{"formula": "In2TeSe", "sg": "R3m", "xc": "r²SCAN+D3(BJ)", "CBM effective mass [m_0]": 0.10}
{"formula": "SrCuSb", "sg": "P6_3/mmc, #194", "case": "substitutional Sn impurity at the Sb site (Sn_Sb), 1/8 substitution", "xc": "r²SCAN", "cell parameter a [Å]": 4.500, "lattice constant c [Å]": 8.997, "avg. dopant–NN distance (3 neighbors) [Å]": 2.582, "relative change in volume per atom [%]": 0.515}
{"formula": "1T-HfS2", "sg": "P-3m1, #164", "case": "two-dimensional (2D) nanosheet, layer count 4", "xc": "PBE+D3(BJ)", "cleaving energy [J/m2]": 0.42}
{"formula": "NaTl-type LiZn(111)", "case": "7.1 Å thick", "xc": "DFT-LDA", "WF [eV]": 3.06}
{"formula": "hcp Fe(11-20)", "case": "6.1 Å thick", "xc": "GGA-PBEsol", "remark": "doubtful", "WF [eV]": 4.54, "experimental value": "Fe (β, bcc, Im-3m): work function = 4.48 eV (below about 910 C transition, thermionic)"}
{"formula": "Sc2Ge2S5", "case": "substitutional Hf impurity at the Sc site (Hf_Sc) in a sheet, 25% Hf-doped", "xc": "GGA-PBEsol", "remark": "doubtful", "vertical distance between the top and bottom atoms [Å]": 12.40, "avg. dopant–NN distance (6 neighbors) [Å]": 2.567, "change in the in-plane area per atom [%]": -2.414}
{"formula": "InAlO3", "sg": "R32", "xc": "GGA-PBEsol", "cell volume per atom [A^3/atom]": 10.8}
{"formula": "ordered ZnS0.6Se0.4(100)", "sg": "C2, #5", "case": "4.3 Å thick", "xc": "DFT-LDA", "ionization energy [eV]": 6.11}
{"formula": "AgCuAl3", "sg": "P3m1, #156", "xc": "r²SCAN", "cell parameter a [Å]": 4.219, "lattice constant c [Å]": 5.207}
{"formula": "ordered LiMg0.5Cd0.5", "sg": "Fm-3m, #225", "xc": "PW91", "N(E) within ~0.2 eV of E_F [states/eV per atom]": 0.366, "mean carrier speed at the Fermi energy [10⁵ m/s]": 9.664}
{"formula": "rhombohedral Sb2Se3", "sg": "R-3m, #166", "case": "two-dimensional (2D) nanosheet, layer count 2", "xc": "MACE-MPA-0+D3(BJ) (machine-learned potential)", "cleaving energy [J/m2]": 0.37}
{"formula": "alpha-SnS", "sg": "Pnma", "case": "(110) surface, 7.6 Å film", "xc": "MS2", "surface energy per unit area [J/m2]": 0.36}
{"formula": "MnPtSb", "case": "thin film exposing the (110) face, with a thickness of about 11 Å", "xc": "GGA-PBE", "N(E) within ~0.2 eV of E_F [states/eV per atom]": 0.404, "electron spin polarization in an energy window around E_F [%]": 44.23, "largest single-site spin moment (m_max) [Bohr magnetons]": 3.877}
{"formula": "AlGa3Te2SeS", "case": "sheet", "xc": "PET-OMAD-S+D3(BJ) (machine-learned potential)", "E_f [eV/atom]": -0.33}
{"formula": "CsCl-type GdZn", "xc": "PET-OMat-S (machine-learned potential)", "cell volume per atom [A^3/atom]": 23.5, "experimental value": "volume = 23.68 Å³/atom (diffraction)"}
{"formula": "CuZnO2", "sg": "Pmma", "case": "(110) surface, 6.0 Å film", "xc": "r²SCAN+D3(BJ)-ATM", "remark": "doubtful: it includes the strain energy of another functional's geometry", "surface energy per unit area [J/m2]": 1.14}
{"formula": "SrCrO2", "sg": "P4/mmm, #123", "case": "substitutional Au impurity at the Cr site (Au_Cr), 1/8 substitution", "xc": "GGA-PBE", "cell parameter a [Å]": 4.038, "lattice constant c [Å]": 3.452, "avg. dopant–NN distance (4 neighbors) [Å]": 2.165, "relative change in volume per atom [%]": 2.384}
{"formula": "ordered Rb0.5K0.5H(11-20)", "sg": "R-3m, #166", "case": "4.1 Å thick", "xc": "PBE+D3(BJ)", "CBM depth below vacuum [eV]": 0.98}
{"formula": "WC-type NbN(11-20)", "case": "10.4 Å thick", "xc": "GGA-PBE", "WF [eV]": 4.07, "experimental value": "NbN (phase not stated): work function = 3.92 eV"}
{"formula": "fluorite-type CoSi2", "case": "neutral Si vacancy (V_Si), cell size N_atoms = 24", "xc": "GGA-PBE", "avg. 1NN radial relaxation around the defect (+ outward, − inward) [Å]": -0.014, "largest host-atom relaxation distance [Å]": 0.014}
{"formula": "Na2Li2BaSr3H12", "sg": "P-4m2", "xc": "SevenNet-l3i5 (machine-learned potential)", "remark": "doubtful: the cell and its end members may not have kept one structure", "energy of mixing ΔE_mix (reference states: NaLiBa2H6 and NaLiSr2H6, both in space group Fm-3m) [meV/atom]": 2.842}
{"formula": "gamma′-Co3Al(111)", "case": "4.1 Å thick", "xc": "GGA-PBEsol", "WF [eV]": 4.82}
{"formula": "GaAl2As2Sb(010)", "sg": "Cm, #8", "case": "4.2 Å thick", "xc": "PET-OMAD-S (machine-learned potential)", "surface energy per unit area [J/m2]": 0.57}
{"formula": "ordered CdS0.25Se0.25Te0.5", "sg": "Pmm2, #25", "xc": "PET-MAD-S 1.6+D3(BJ) (machine-learned potential)", "B_0 [GPa]": 46}
{"formula": "MgO", "sg": "Fm-3m", "case": "neutral Mg vacancy, 54-atom cell", "xc": "r²SCAN", "net spin magnetic moment per cell [Bohr magnetons]": 2, "largest single-site spin moment (m_max) [Bohr magnetons]": 0.185}
{"formula": "Hf2GeSiO8", "sg": "I-4", "case": "neutral O vacancy (next to 1 Ge), 24-atom cell, from the pure elements", "xc": "GGA-PBEsol", "remark": "doubtful", "ΔE_f [eV]": 4.07}
{"formula": "La2GeBr2", "sg": "R-3m, #166", "case": "two-dimensional (2D) nanosheet, layer count 2", "xc": "rev-vdW-DF2", "CBM depth below vacuum [eV]": 4.47}
{"formula": "Si3GeSn2", "sg": "P3m1, #156", "xc": "MACE-MPA-0 (machine-learned potential)", "c44 [GPa]": 24.11, "Poisson's ratio (Hill)": 0.327, "empirically estimated Vickers hardness [GPa]": 3.986, "isotropic aggregate V_P [km/s]": 4.905, "S-wave velocity of the polycrystalline material [km/s]": 2.489, "Debye temperature from elastic constants [K]": 281.8}
{"formula": "ordered Hf0.8Ti0.2C", "sg": "C2/m, #12", "case": "substitutional Nb impurity at the Hf site (Nb_Hf) (site 2 of 2), 1/12 substitution", "xc": "r²SCAN", "N(E) within ~0.4 eV of E_F [states/eV per atom]": 0.146}
{"formula": "FePtNi6", "sg": "P4/mmm, #123", "case": "substitutional Ag impurity at the Pt site (Ag_Pt), 1/4 substitution", "xc": "GGA-PBE", "substitution energy E_sub [eV]": 0.91}
{"formula": "Li3Mo2AlO6(100)", "sg": "C2/m, #12", "case": "13.5 Å thick", "xc": "DFT-LDA", "mean nearest-neighbour (NN) spacing [Å]": 1.932, "slab thickness between the outermost nuclei [Å]": 12.09, "shortest nearest-neighbor distance [Å]": 1.781}
{"formula": "CsYHgSe3", "sg": "Cmcm, #63", "xc": "PBE0@PBE", "calculated bandgap energy [eV]": 2.97, "experimental value": "band gap = 2.54 eV (orthorhombic, single crystal, (001) face, measured on (001) crystal face)"}